DFT results

CdZnSe2 (space group P3m1)
functional: PET-OMat-S+D3(BJ) (machine-learned potential)
lowest optical phonon at the zone centre (negative if imaginary): 39.04 cm⁻¹

ScAuIn₅ (space group P4/mmm, No. 123), -3% uniaxial deformation along [001], cell otherwise fixed
functional: HSE
density of states within about 0.2 eV of the Fermi level: 0.326 states/eV per atom

MgCdCo₂Ni₂In₂ (space group P4̄m2, No. 115), at 4 GPa
functional: r²SCAN
density of states within about 0.2 eV of the Fermi level: 0.492 states/eV per atom
spin polarisation near the Fermi level: -23.58 %
largest spin moment on one atom: 1.478 μB

SmIrAl₆ (space group P4/mmm, No. 123)
functional: SevenNet-0 (machine-learned potential)
remark: not the ground state
volume: 19.1 Å³/atom

ZrAu₂Al (space group P6₃/mmc, No. 194)
functional: DFT-LDA
volume: 17.8 Å³/atom

CrPt₁₂Sn₃ (space group P4/mmm, No. 123), same cell size and shape as CrNi₁₂Sn₃
functional: r²SCAN
net moment: 0.19 μB/atom

GdIG (Gd₃Fe₅O₁₂)
functional: PET-OMat-S (machine-learned potential)
longitudinal speed of sound in a polycrystal: 6.108 km/s
transverse speed of sound in a polycrystal: 3.259 km/s
elastic Debye temperature: 466.1 K
measured: Debye temperature = 491 K (from elastic constants)

C10F8 (space group P21/c), +2.4% uniaxial strain along [010]
functional: HISS
calculated smallest direct gap: 4.310 eV

Nb3VTe8 (space group P-6m2)
functional: r²SCAN+D3(BJ)
energy of formation: -0.50 eV/atom

omega-phase Ti
functional: GGA-PBEsol
bulk modulus: 122 GPa
measured: bulk modulus = 107 GPa (equation of state from high pressure-temperature diffraction)

TaRuCoGa (space group F4̄3m, No. 216), (111) plane strained biaxially by -1%
functional: DFT-LDA
density of states within about 0.2 eV of the Fermi level: 0.730 states/eV per atom
mean Fermi velocity: 2.515 10⁵ m/s
spin polarisation near the Fermi level: 19.80 %
largest spin moment on one atom: 0.513 μB
magnetocrystalline anisotropy (positive for an easy axis): -0.002 meV/atom
magnetocrystalline anisotropy per volume (positive for an easy axis): -0.028 MJ/m³

Pb₃Mg₃SSe₅ (space group P3m1, No. 156)
functional: r²SCAN
volume: 24.4 Å³/atom

La₃YSc₂O₆ (space group C2/m, No. 12), +1% axial strain in the [001] direction
functional: GGA-PBEsol
density of states within about 0.4 eV of the Fermi level: 0.339 states/eV per atom
energy relative to the unstrained cell: 0.825 meV/atom
uniaxial stress, positive in tension: 1.393 GPa

Au₂Cu₃NiIn₂ (space group Amm2, No. 38)
functional: r²SCAN
bulk modulus: 133 GPa

Na4Si3Ge (space group Pmm2), +1% biaxial strain in the (010) plane
functional: PET-OMAD-S (machine-learned potential)
energy relative to the unstrained cell: 1.142 meV/atom
mean in-plane stress, positive in tension: 0.755 GPa

BaSrZn₂Sn₂ (space group P3̄m1, No. 164), (0001) plane strained biaxially by -0.8%
functional: GGA-PBEsol
density of states within about 0.2 eV of the Fermi level: 0.269 states/eV per atom
energy relative to the unstrained cell: 1.137 meV/atom
mean in-plane stress, positive in tension: -0.652 GPa

CaB₂Se₄ (space group I4/m, No. 87)
functional: GGA-PBEsol
lowest optical phonon at the zone centre (negative if imaginary): -102.3 cm⁻¹
mean electronic relative permittivity: 6.706
long-wavelength refractive index (mean over directions): 2.590
birefringence (extraordinary less ordinary index): 0.315

MoFeIr2 (space group P4/mmm)
functional: MACE-MPA-0 (machine-learned potential)
bulk modulus: 290 GPa

CrMn₃ (space group Pm3̄m, No. 221)
functional: MS-PBEl
density of states within about 0.2 eV of the Fermi level: 1.097 states/eV per atom
mean Fermi velocity: 4.217 10⁵ m/s

MoMn₃Se₄ (space group P4̄3m, No. 215), same cell size and shape as MoMn₃Te₄
functional: GGA-PBEsol
remark: doubtful
net moment: 1.37 μB/atom

Rb₃NbSeTe₃ (space group R3m, No. 160)
functional: PET-OMat-S (machine-learned potential)
elastic constant C11: 12.24 GPa
elastic constant C12: 8.62 GPa
elastic constant C13: 7.53 GPa
elastic constant C33: 19.58 GPa
elastic constant C44: 4.72 GPa

LaTaO₄ (space group I4₁/a, No. 88), at 20 GPa
functional: HSE
calculated smallest direct gap: 6.295 eV

Mo₂WNi₃AlGe₂ (space group Pm, No. 6)
functional: r²SCAN+rVV10
density of states within about 0.2 eV of the Fermi level: 0.804 states/eV per atom

Nb₆Sn₂As (space group P6̄2m, No. 189)
functional: HSEsol
calculated band gap: 0.00 eV